GeSiN2O (space group P21, #4), -0.75% biaxial strain in the (100) plane by r²SCAN → energy relative to the unstrained cell 1.144 meV/atom, mean in-plane stress, positive in tension -1.871 GPa
Cs3NbO8 (space group I-42m), on the lattice of Rb3NbO8 by GGA-PBEsol → lowest optical phonon at the zone centre (negative if imaginary) 50.04 cm⁻¹, mean electronic relative permittivity 3.312, long-wavelength refractive index (mean over directions) 1.820, birefringence (extraordinary less ordinary index) 0.006
SnPbSeTe (space group Pmn21, #31), at 3 GPa by rev-vdW-DF2 → mean electron effective mass 0.18 electron masses
AsGa2AlN4 (space group P-4m2), at 12 GPa by GGA-PBEsol → change in volume -6.258 %
LaNi3 (space group R-3m), +2% uniaxial strain along [1-100], other dimensions held by GGA-PBEsol (remark: doubtful) → density of states within about 0.4 eV of the Fermi level 0.841 states/eV per atom
SrIrO3 (space group Pm-3m), on the lattice of SrCoO3 by r²SCAN → computed band gap 0.00 eV [experiment: unstrained SrIrO3 (Pnma): band gap = 0 eV (a metal, no gap)]
Al3Ga3WO12 (space group R3, #146) by HSE06@PBE → computed band gap 4.88 eV
Nb3Mo3CuAl (space group Pmm2) by DFT-LDA → density 8.917 g/cm³, mean distance to the nearest neighbour 2.540 Å, lattice constant a 4.959 Å, lattice constant b 4.983 Å, lattice constant c 4.951 Å, mean distance from the Cu site to its 12 nearest neighbours 2.778 Å
NbSSe, sheet, +2% biaxial strain in its plane by PET-OMat-S (machine-learned potential) (remark: without LO-TO splitting) → highest zone-center phonon frequency 333 cm⁻¹
NiAg (space group R-3m, #166), at 1.5 GPa by AM05 → volume 13.4 Å³ per atom
Na4OsN2S (space group P4/mmm, #123) by SCAN → density of states within about 0.2 eV of the Fermi level 0.146 states/eV per atom
In4GeO8 (space group C2/m, #12) by HSE06@PBE → computed band gap 2.61 eV
BeCdNCl (space group P3m1, #156) by GGA-PBEsol → lowest optical phonon at the zone centre (negative if imaginary) -105.5 cm⁻¹
LuIn3 (space group Pm-3m, #221) by r²SCAN (remark: without LO-TO splitting) → highest zone-center phonon frequency 141 cm⁻¹
ordered Mg0.75Zn0.25O (space group P-3m1, #164), P-3m1 order with 50% unlike pairs by SevenNet-l3i5+D3(BJ) (machine-learned potential) → formation energy -2.42 eV per atom
ZnSnO2 (space group P21/m, #11), at 9 GPa by PBE+D3 → computed smallest direct gap 0.930 eV
ZnTaSbO6 (space group F-43m, #216) by SevenNet-0+D3(BJ) (machine-learned potential) → formation energy -1.70 eV per atom
Fe6CuSn4 (space group R-3m, #166) by GGA-PBEsol → density of states within about 0.4 eV of the Fermi level 0.648 states/eV per atom, spin polarisation near the Fermi level -27.83 %, largest spin moment on one atom 2.142 μB
SrCu2Sb2 (space group P4/nmm, #129), -0.5% biaxial strain in the (001) plane by PET-OMAD-S (machine-learned potential) → energy relative to the unstrained cell 0.336 meV/atom, mean in-plane stress, positive in tension -0.507 GPa
Ga2AlN3 (space group P3m1), P3m1 order with 33% unlike pairs by GGA-PBEsol → formation energy -0.90 eV per atom
RuNiGe4 (space group R-3m, #166), +2% uniaxial strain along [11-20] by GGA-PBE → computed band gap 0.00 eV
Ba2SrHfTi2O9 (space group Cmmm, #65) by GGA-PBE (remark: doubtful) → hole mass (harmonic mean over directions) 1.252 m_e
MoFe2Al (space group I4/mmm, #139) by SevenNet-l3i5 (machine-learned potential) (remark: doubtful) → volume 12.5 Å³ per atom
Bi5SbSe2Te7 (space group P3m1, #156) by GFN1-xTB (tight binding) (remark: without LO-TO splitting) → highest zone-center phonon frequency 220 cm⁻¹